## orthorhombic SrHgGeSe4 (No. 40), under 1 GPa pressure
r²SCAN results
average volume per atom: 27.7 Å³/atom
measured: SrHgGeSe4 (Ama2) at ambient pressure: volume 27.61 Å³/atom (293 K, diffraction)

## C4H21NO6 (P21/m), at 2 GPa
rVV10 results
remark: without LO-TO splitting
highest optical phonon frequency at Γ: 3296 1/cm

## tetragonal Sr3AsClBr2 (No. 123)
GGA-PBEsol results
calculated min. direct gap: 1.364 eV

## cubic MnCo (No. 221), uniaxial strain ε = +1.5% along [001]
MEAM (force field) results
average volume per atom: 11.4 Å³/atom

## cubic Y2AuCu (No. 225)
rev-vdW-DF2 results
average volume per atom: 21.8 Å³/atom

## rhombohedral KAl2TaO6 (No. 148)
GGA-PBEsol results
remark: doubtful
orientationally averaged effective hole mass (harmonic average): 1.968 m_e

## orthorhombic CuGa3 (No. 65)
LDA results
density of states within about 0.2 eV of the Fermi energy: 0.368 states/eV per atom
average Fermi velocity: 11.44 10⁵ m/s

## tetragonal AlTi4W5 (No. 123)
r²SCAN results
density of states within about 0.2 eV of the Fermi energy: 1.139 states/eV per atom
C12: 165.2 GPa
C44: 40.22 GPa

## rhombohedral LaYO3 (No. 148), (11-20) in-plane biaxial strain of +1.5%, no out-of-plane cell relaxation
TPSS results
calculated band gap: 4.19 eV

## rhombohedral Na2TaBiSe6 (No. 148)
GGA-PBEsol results
average volume per atom: 25.8 Å³/atom

## monoclinic LuCuSSe (No. 12)
PET-OMAD-S (machine-learned potential) results
remark: without LO-TO splitting
highest optical phonon frequency at Γ: 297 1/cm

## trigonal Mg4S2SeTe (No. 156), (0001)-plane biaxial strain: +1%
GGA-PBEsol results
strain perpendicular to the (0001) plane: -1.157 %

## trigonal Sn3Ti2SSe9 (No. 156), cell parameters taken from Sn3Zr2SSe9
GW (G0W0 from HSE06) results
calculated min. direct gap: 1.270 eV

## rhombohedral MnFe3Pb4 (No. 146)
LDA results
magnetic moment: 1.27 μ_B/atom

## cubic RuPd3 (No. 221)
rSCAN results
calculated band gap: 0.00 eV

## tetragonal AgZrNO (No. 123), under 10 GPa pressure
r²SCAN results
density of states within about 0.2 eV of the Fermi energy: 0.216 states/eV per atom
average Fermi velocity: 6.488 10⁵ m/s

## cubic AgAl7 (No. 225)
vdW-DF results
density of states within about 0.2 eV of the Fermi energy: 0.325 states/eV per atom

## tetragonal Fe2PtPdNi4 (No. 123)
PBEsol+SOC results
density of states within about 0.2 eV of the Fermi energy: 0.808 states/eV per atom
largest single-site spin moment (m_max): 3.011 Bohr magnetons
maximum absolute local orbital moment: 0.075 Bohr magnetons

## tetragonal Pt5Sn2 (No. 123)
rev-vdW-DF2 results
density of states within about 0.2 eV of the Fermi energy: 0.206 states/eV per atom

## Zr3AlN (Cmcm), -0.8% biaxial strain in the (010) plane
r²SCAN results
average volume per atom: 17.3 Å³/atom

## Nb2RuAg3 (P63/mmc)
r²SCAN results
lowest zone-center optical phonon frequency (negative if imaginary): -80.66 1/cm

## monoclinic LiFeBr2I2 (No. 5), (001)-plane biaxial strain: -0.75%
SevenNet-0 (machine-learned potential) results
elastic strain energy: 0.200 meV atom⁻¹
avg. in-plane stress (+ = tension): -0.116 GPa

## TaNb2Mo13 (P4/mmm)
r²SCAN results
average volume per atom: 16.0 Å³/atom

## triclinic Hg2Zn3Se2STe2 (No. 1), ordering with P1 symmetry, 54% of pairs unlike
Stillinger-Weber (force field) results
relative energy taking the Cm atomic ordering with 46% unlike-species pairs as zero: 0.116 meV atom⁻¹

## monoclinic Lu2TaNbN4O2 (No. 6)
HSE results
calculated band gap: 3.59 eV

## trigonal CaScMn2Ge2 (No. 164), 120-degree spiral spin configuration
AM05 results
magnetic moment: 0.00 μ_B/atom

## tetragonal Pb2TiO4 (No. 139)
HSE results
calculated min. direct gap: 2.695 eV
orientationally averaged effective hole mass (harmonic average): 0.408 m_e

## Li7TaO6 (R3), +2.25% shear strain between [0001] and [11-20]
SCAN results
energy at which optical absorption first reaches 10 per micrometre: 5.281 eV
reflectance R at λ = 589 nm: 9.543 %
index of refraction n for 589 nm light: 1.894
Im(ñ) at 589 nm: 0.000
index of refraction n for 193 nm light: 1.875
Im(ñ) at 193 nm: 1.176

## ZnI2, isolated sheet
MS2 results
orientationally averaged effective hole mass (harmonic average): 0.479 m_e

## Al7As3P4 (R3m)
GGA-PBEsol results
electron band mass: 0.32 m_e

## Sn3Se4 (P21/c)
r2SCAN+rVV10 results
density of states within about 0.4 eV of the Fermi energy: 0.276 states/eV per atom

## trigonal NbSnS2Se2 (No. 164), (0001) in-plane biaxial strain of +1%, no out-of-plane cell relaxation
r2SCAN+D3(BJ) results
density of states within about 0.2 eV of the Fermi energy: 0.372 states/eV per atom
elastic strain energy: 2.265 meV atom⁻¹
avg. in-plane stress (+ = tension): 1.700 GPa